Computed values

With r2SCAN, we obtain for Rh2CoPtAl4 (R-3m) (+2% biaxial strain parallel to (0001)) (remark: doubtful) an energy relative to the unstrained cell of 12.71 meV/atom and a mean in-plane stress, positive in tension of 7.482 GPa.

Calculations on BeCu2PbTe4 (Ama2) with r2SCAN yield a density of states within about 0.4 eV of the Fermi level of 0.365 states/eV per atom.

Calculations on TaMoCo4Al2 (P4/mmm) with r2SCAN+SOC yield a theoretical band gap of 0.0 eV.

Calculations on ordered Al0.75In0.25SF (P3m1) with r2SCAN+D3(BJ) yield an elastic constant C13 of 26.42 GPa, an elastic constant C33 of 29.59 GPa, an elastic constant C44 of 12.88 GPa and a Poisson's ratio (Hill average) of 0.299.

With r2SCAN, we obtain for CuMnO2 (P-1) ([100] axis strained uniaxially by -1%) a longest distance from Cu to its first shell of neighbours of 1.833 Å and a mean transverse strain of 0.267 %.

Calculations on Na4SeO5 (I4) with PBEsol yield a shear modulus (Hill average) of 26.68 GPa, a Young's modulus (Hill average) of 65.59 GPa, an elastic constant C11 of 55.24 GPa, an elastic constant C12 of 27.44 GPa and an elastic constant C13 of 32.95 GPa.

With r2SCAN, we obtain for Fe5Co2Ni (R3m) (+1.2% biaxial strain parallel to (0001)) a lattice constant a of 4.061 Å, a lattice constant c of 19.59 Å, a density of 8.115 g/cm³, a mean distance to the nearest neighbour of 2.425 Å, a shortest distance from Ni to its first shell of neighbours of 2.450 Å and a longest distance from Ni to its first shell of neighbours of 2.490 Å.

Experimentally, Ca2CuO3 (Immm) has a = 3.259, b = 3.779, c = 12.239 Å (diffraction, on the paper's own axes). Experimentally, Ca2CuO3 (Immm) at ambient pressure has a density of 4.28 g/cm³ (single crystal, directly measured density). With r2SCAN, we obtain for Ca2CuO3 (dicalcium cuprate) (Immm) (under 20 GPa pressure) a lattice constant a of 3.037 Å, a lattice constant b of 3.667 Å, a lattice constant c of 11.75 Å, a density of 4.866 g/cm³, a mean distance to the nearest neighbour of 1.983 Å and a shortest distance from Ca to its first shell of neighbours of 2.217 Å.

With SevenNet-0 (machine-learned potential), we obtain for CaGdPTe (R3m) a bulk modulus of 53 GPa.

With r2SCAN, we obtain for CsBe4As3 (P4/mmm) an energy of formation of -0.4 eV per atom.

With HSE06, we obtain for Ga2B4N5Sb (P3m1) (remark: doubtful: it includes the strain energy of another functional's geometry) an energy of formation of 0.3 eV per atom.

Calculations on ordered Hg0.75Zn0.25S0.25Te0.75 (R3m) (sheared by +3.6% between the [11-20] and [0001] axes) with evGW@r2SCAN yield a theoretical smallest direct gap of 0.385 eV.

Calculations on ZrNbGa4 (P6/mmm) with r2SCAN yield a volume of 17 Å³ per atom.

Calculations on Cd2IrO4 (P2/m) (on the lattice of Mn2IrO4) with SevenNet-0 (machine-learned potential) yield a shear modulus (Hill average) of 27.54 GPa, a Young's modulus (Hill average) of 77.93 GPa, a Poisson's ratio (Hill average) of 0.415, a longitudinal speed of sound in a polycrystal of 4.437 km/s, a transverse speed of sound in a polycrystal of 1.694 km/s and an elastic Debye temperature of 250.6 K.

Calculations on BaIrRhP2 (I-4m2) with PBEsol yield a density of states within about 0.2 eV of the Fermi level of 0.522 states/eV per atom, a shear modulus (Hill average) of 56.35 GPa, a Young's modulus (Hill average) of 143.5 GPa, an elastic constant C11 of 227.8 GPa, an elastic constant C12 of 103.1 GPa and an elastic constant C13 of 56.08 GPa.

Calculations on Ba5Bi2OTe (P4/mmm) with r2SCAN yield an energy of formation of -1.8 eV per atom.

With SevenNet-0 (machine-learned potential), we obtain for YScO4 (Cm) a lowest optical phonon at the zone centre (negative if imaginary) of 136.3 cm⁻¹.

With PBEsol, we obtain for Zr5Ru4In (P4/mmm) (+2.4% uniaxial strain along [100], other dimensions held) an energy relative to the unstrained cell of 9.625 meV/atom and a uniaxial stress, positive in tension of 6.911 GPa.

With r2SCAN+rVV10, we obtain for Ge3Sc2Se3Te3 (R3m) (at 4 GPa) a volume of 24 Å³ per atom.

With rVV10, we obtain for C12H8O4S4 (C2221) (-1.2% biaxial strain in the (001) plane) a mean electron mass of 1.69 electron masses.

Calculations on AgCl (R3m) with r2SCAN yield a hole mass (harmonic mean over directions) of 0.922 m_e.

Calculations on Sc2In2GaN5 (R3m) with PBEsol yield a volume of 11 Å³ per atom.

Calculations on PbBiTe3 (P-31m) (in the GeBiTe3 lattice) with LDA yield a density of states within about 0.2 eV of the Fermi level of 0.203 states/eV per atom.

Calculations on Zr2AgGa3 (R-3m) with PET-OMat-S (machine-learned potential) yield a volume of 18 Å³ per atom.